CoCu in #187, +1.6% biaxial strain parallel to (10-10) | WC | computed band-gap energy 0.0 eV
Pd4SiGe3 in #6, 10 GPa | DFT (PBEsol) | computed band-gap energy 0.0 eV
InAlO3 in #167, in the LaAlO3 lattice | DFT (PBEsol) | computed band-gap energy 1.4 eV
h-BN, uniaxial ε_[0001] = +3%, ε_⊥ = 0 | HSE06 hybrid DFT | computed band-gap energy 5.0 eV [lab value: unstrained BN (h-BN, P63/mmc): band gap 6.1 eV]
PbTi2SnO6 in P4mm, +1.5% biaxial strain in the (110) plane, other dimensions held | DFT (PBEsol) | computed band-gap energy 0.9 eV
YSc2InN4 in #99, -2.25% biaxial strain parallel to (001) | r2SCAN meta-GGA | computed band-gap energy 0.8 eV
Ge4NH4Cl, sheet | HSE06@PBE | computed band-gap energy 2.1 eV
Ca2HfSnO6 in P4/mmm | DFT (PBEsol) | computed band-gap energy 2.9 eV
WMoN in #10, [010]–[100] shear strain: +4.5% | LAK | computed band-gap energy 0.0 eV
MoO3 in #63 | GW (G0W0@PBE) | computed band-gap energy 0.6 eV [lab value: MoO3 (orthorhombic alpha-MoO3, Pnma): band gap 3.2 eV]
MgZn2O3 in #156, +3% biaxial strain parallel to (10-10) | HSE06@PBE | computed band-gap energy 2.8 eV [lab value: MgZn2O3 (alloy, P63mc): band gap 3.99 eV (film, optical transmission)]
LiCo6P4 in #187 | r2SCAN meta-GGA | computed band-gap energy 0.0 eV
TiSi2O6 in C2 | DFT (PBEsol) | computed band-gap energy 4.3 eV
CuZr in #166 | WC | computed band-gap energy 0.0 eV
SnReS2Se2 in #156 | WC | computed band-gap energy 0.0 eV
SrZrRu6Si4 in #191 | DFT (PBE) | computed band-gap energy 0.0 eV
RbKCd2F6 in Fm-3m, on the lattice of RbKZn2F6 | HSE06@PBE | computed band-gap energy 5.1 eV
TiMoS4 in #187 | GFN1-xTB (tight binding) (remark: doubtful: it relaxed to a cell whose proportions differ from the given one's by over 8%) | computed band-gap energy 0.1 eV
TaTiN in #129, -0.5% biaxial strain parallel to (100) | DFT (PBE) | computed band-gap energy 0.0 eV
GeSi2O6 in #21, 12 GPa | r2SCANh | computed band-gap energy 6.1 eV
SrAl2HfO6 in #155 | HSE06@PBE | computed band-gap energy 5.5 eV
Hf3ZrO8 in #115, -0.5% biaxial strain parallel to (100) | HSE06@PBE | computed band-gap energy 6.3 eV
KNaTa2S6 in #123 | PW91 | computed band-gap energy 0.0 eV
BSb in #216 | GW (G0W0@PBE) | computed band-gap energy 1.1 eV
ZrSi5N8 in #216 | HSE06 hybrid DFT | computed band-gap energy 4.5 eV
InAlPSb in #160, -2% biaxial strain parallel to (0001) | HSE06 hybrid DFT | computed band-gap energy 0.8 eV
Ge3Si in #115 | HSE06@PBE | computed band-gap energy 0.9 eV
KBa2Ta3O9 in #164 | DFT (PBEsol) | computed band-gap energy 0.0 eV
antiperovskite Ti3AlN | rVV10 | computed band-gap energy 0.0 eV
GeSi3 in #115 | B3LYP | computed band-gap energy 1.7 eV
ZnSnO3 in #155, +2% biaxial strain parallel to (0001) | HSE06@PBE | computed band-gap energy 2.8 eV [lab value: ZnSnO3 (phase not stated): band gap 3.5 eV (1e+20 carriers per cm³)]
Mg2Zn3O5 in Imm2, -0.5% biaxial strain in the (010) plane | DFT (PBE) | computed band-gap energy 1.6 eV [lab value: Zn0.6Mg0.4O (alloy, wurtzite, P63mc): optical gap 4.35 eV (film, 298 K, approximate, excitonic absorption edge, barrier layers, optical transmittance)]